Calculations on rhombohedral ordered Ge₁.₅Si₁.₅N₄ (space group R3) (-1.5% biaxial strain in the (0001) plane) with G0W0+BSE yield a refractive index at 589 nm including excitonic effects of 2.235. As measured, RbCdCl3 (Pnma) has a refractive index of 1.694 (powder, at 589 nm, least principal value, grain immersion in white light). Calculations on cubic RbCdCl3 (space group Pm-3m) with HSE06+BSE yield a refractive index at 589 nm including excitonic effects of 1.905. With HSE06+BSE, we obtain for cubic SrHfSn₂O₆ (space group F4̄3m) a refractive index at 589 nm including excitonic effects of 2.491. With HSE06+BSE, we obtain for rhombohedral Ba₂LaTaO₆ (space group R3̄) (-1.5% biaxial strain in the (11-20) plane) (remark: doubtful) a refractive index at 589 nm including excitonic effects of 2.192. Calculations on triclinic SrCaMg₄Al₄N₈ (space group P1) (+2.25% biaxial strain in the (001) plane) with HSE06+BSE yield a refractive index at 589 nm including excitonic effects of 2.362. Calculations on tetragonal KAlSe₂ (space group I4̄2d) (at 6 GPa) with G0W0+BSE yield a refractive index at 589 nm including excitonic effects of 2.360. With HSE06+BSE, we obtain for monoclinic NaMg₂AlSeS₃ (space group Cm) (-1% biaxial strain in the (010) plane) a refractive index at 589 nm including excitonic effects of 2.303. With HSE06+BSE, we obtain for monoclinic Y₃ScBi₄O₁₂ (space group Pm) a refractive index at 589 nm including excitonic effects of 2.455. When LaAlO3 (R-3c) is measured, the refractive index is 2 (single crystal, at 611 nm). With HSE06+BSE, we obtain for rhombohedral perovskite LaAlO₃ a refractive index at 589 nm including excitonic effects of 2.143. Calculations on pyrochlore In₂Si₂O₇ with HSE06+BSE yield a refractive index at 589 nm including excitonic effects of 1.948. With HSE06+BSE, we obtain for monoclinic PbGeIn₂F₁₀ (space group C2) a refractive index at 589 nm including excitonic effects of 1.802. Calculations on trigonal Na₂SrSe₂ (space group P3̄m1) (+2% biaxial strain in the (11-20) plane, other dimensions held) with HSE06+BSE yield a refractive index at 589 nm including excitonic effects of 2.515. Calculations on trigonal LaZrSbO₆ (space group P312) with HSE06+BSE yield a refractive index at 589 nm including excitonic effects of 2.062. In the lab, unstrained CaSiO3 (wollastonite, P-1) shows a refractive index of 1.63 (at 589 nm, single value). Calculations on davemaoite (CaSiO₃) (space group Pm3̄m) (-4.5% uniaxial strain along [001], other dimensions held) with HSE06+BSE yield a refractive index at 589 nm including excitonic effects of 1.937. Calculations on rhombohedral ordered AlP₀.₅As₀.₅ (space group R3m) (-2.4% biaxial strain in the (10-10) plane) with G0W0+BSE yield a refractive index at 589 nm including excitonic effects of 3.158. With HSE06+BSE, we obtain for tetragonal ordered Cs₀.₅Na₀.₅Br (space group P4/nmm) (-0.75% biaxial strain in the (001) plane) a refractive index at 589 nm including excitonic effects of 1.833.